{"compound": "LiZrRhSn", "space_group": "F-43m, no. 216", "method": "DFT (LDA)", "computed smallest direct gap [eV]": 1.954}
{"compound": "GaAlN2", "space_group": "P3m1", "method": "WC", "computed smallest direct gap [eV]": 2.931}
{"compound": "Ca2AuSb", "space_group": "Fm-3m, no. 225", "system": "with the lattice vectors of Ca2AuBi", "method": "DFT (LDA)", "computed smallest direct gap [eV]": 0.167}
{"compound": "K2CdCl2Br2", "space_group": "I4/mmm, no. 139", "method": "PBE0", "computed smallest direct gap [eV]": 4.954, "shear modulus (Hill average) [GPa]": 8.24, "Young's modulus (Hill average) [GPa]": 21.67, "elastic constant C11 [GPa]": 38.07, "elastic constant C12 [GPa]": 9.13, "elastic constant C13 [GPa]": 12.05}
{"compound": "PdPbF6", "space_group": "R-3", "system": "+2% biaxial strain in the (0001) plane, other dimensions held", "method": "GW (G0W0 from HSE06)", "computed smallest direct gap [eV]": 5.622}
{"compound": "silicon carbide (SiC)", "space_group": "Imm2, no. 44", "system": "at 8 GPa", "experiment": "SiC (cubic, F-43m) at ambient pressure: smallest direct gap 6.0 eV (300 K)", "method": "GLLB-SC", "computed smallest direct gap [eV]": 1.942}
{"compound": "KCN", "space_group": "Pmmn", "system": "+6.75% shear strain between [001] and [100]", "method": "hybrid DFT (HSE06)", "computed smallest direct gap [eV]": 7.004}
{"compound": "MgZn2O3", "space_group": "I-4m2, no. 119", "system": "at 15 GPa", "experiment": "MgZn2O3 (alloy, P63mc): band gap 3.99 eV (film, optical transmission)", "method": "hybrid DFT (HSE06)", "computed smallest direct gap [eV]": 3.450}
{"compound": "ScAl3C3", "space_group": "P63/mmc", "method": "SCAN", "computed smallest direct gap [eV]": 1.716}
{"compound": "SnPb3F4Br4", "space_group": "Cm, no. 8", "system": "uniaxially strained by +1.6% along [010], zero transverse strain", "method": "hybrid DFT (HSE06)", "computed smallest direct gap [eV]": 3.345}
{"compound": "ZnAl2SeTe3", "space_group": "P1", "system": "-1.5% uniaxial strain along [001]", "method": "r2SCAN+SOC", "computed smallest direct gap [eV]": 1.952}
{"compound": "BaSrMgB2S6", "space_group": "Cm, no. 8", "system": "ε_biax = -1% in the (100) plane", "method": "r2SCANh", "computed smallest direct gap [eV]": 2.673}